Calculated properties

CaV₂O₆ [C2/m] (+0.5% strain applied along the [001] axis) was studied in DFT (PBEsol), where its lattice parameter a equals 10.32 angstrom, its b-axis lattice constant equals 3.626 angstrom, its lattice parameter c equals 7.196 angstrom, its density ρ equals 3.003 g/cm^3, its ⟨dNN⟩ equals 1.775 angstrom and its shortest O–neighbor distance in the first coordination shell equals 1.623 angstrom. When CaV2O6 (C2/m) is measured, a = 10.063, b = 3.674, c = 7.04 Å (powder, synchrotron X-ray diffraction, on the paper's own axes).